Calculated properties

formula & symmetry & system & measured & theory & remark & result \\
\hline
CoFe & Cmmm & at 4 GPa & CoFe (Pm-3m) at ambient pressure: volume = 11.66 Å³/atom (diffraction) & PET-OMat-S (machine-learned potential) & - & atomic volume 11 Å3/atom \\
tetragonal Hf2Si2PI & P4mm & uniaxially strained by -2% along [001] & - & PBEsol & - & atomic volume 18 Å3/atom \\
hcp iron & - & - & Fe (Im-3m): volume = 11.77 Å³/atom (300 K, diffraction) & PET-MAD-S 1.6 (machine-learned potential) & - & atomic volume 10 Å3/atom \\
hexagonal MgCuO2 & P-6m2 & - & - & WC & doubtful & net magnetization 0.0 μ_B/atom \\
monoclinic Pt2GeSi & P21 & - & - & PBE & - & Pt-site bond distance averaged over the first neighbor shell 3.000 angstrom \\
hexagonal CsMgCl3 & P63/mmc & -2.4% biaxial strain in the (0001) plane & unstrained CsMgCl3 (P63/mmc): band gap = 8.5 eV & HSE06@PBE & - & calculated Eg (direct) 6.586 eV \\
erniggliite (Tl2As2SnS6) & - & - & volume = 25.17 Å³/atom (diffraction) & r²SCAN & - & atomic volume 26 Å3/atom \\
trigonal NaInB2C2 & P-3m1 & at 6 GPa & - & LAK & - & near-Fermi-level density of states (DOS, window half-width ≈ 0.2 eV) 0.168 states/eV per atom \\
hexagonal InB2Sb3 & P-6m2 & - & - & PBE+D3(BJ) & - & volumetric mass density 6.124 g/cc; average nearest-neighbor distance 2.335 angstrom; a 3.717 angstrom; c lattice constant 22.74 angstrom; In-site bond distance averaged over the first neighbor shell 2.265 angstrom \\
NiAs-type ScTe & P63/mmc & +3% biaxial strain in the (0001) plane, other dimensions held & - & PET-OMat-S (machine-learned potential) & without LO-TO splitting & highest Γ-point phonon frequency 193 1/cm \\
alpha-cadmium orthotellurate & - & -3% isotropic strain within the (010) plane & - & PET-MAD-S 1.6 (machine-learned potential) & - & strain energy per atom 15.42 meV per atom; mean in-plane normal stress in the tension-positive convention -6.751 GPa \\
monoclinic Sn3GeO4 & Cm & at 2 GPa & - & LDA & - & hole effective mass (harmonic mean over directions) 0.849 m_0 \\